Computed values

crystal, symmetry, case, theory, calculated E_g [eV], experimental value
TlCu2InCl6, R-3, at 1 GPa, evGW0@r2SCAN, 3.37, -
CrAu2, Fmmm, -, DFT (PBEsol), 0.00, -
Cs₂KZrOF₅, I4mm, -, r2SCAN+rVV10, 5.65, -
face-centered cubic Pt, -, +1% [001] uniaxial strain, OFR2, 0.00, "unstrained Pt (Fm-3m): band gap 0 eV (a metal, no gap)"
CsI2, C2/m, -2% biaxial strain in the (100) plane, DD-r2SCANH, 3.13, -
Ba₃CuN₂O, P4/mmm, -, PBEsol+SOC, 0.00, -
ordered In₀.₇₅Al₀.₂₅P, I4̄2m, -2.4% biaxial strain parallel to (100), HSE06 hybrid DFT, 2.04, "In0.75Al0.25P (alloy, P63mc): band gap 2.05 eV (nanostructure, 300 K, cathodoluminescence)"
Cs2AgSbCl6 double perovskite, Fm-3m, -, B3PW91, 2.59, -
SiGe, Pmma, -, TASK, 0.86, "Si0.5Ge0.5 (alloy, amorphous): optical gap 1.43 eV (film, hydrogenated a-Si,Ge:H, about 50 at.% Ge, magnetron sputtered, Tauc plot)"
RbYRuH₆, F4̄3m, -, r2SCAN meta-GGA, 2.42, -
SrPtSn, P4/nmm, -, r2SCAN meta-GGA, 0.00, -
LiCa₂AgBr₆, R3, +3% [11̄00] uniaxial strain, sX-LDA, 4.36, -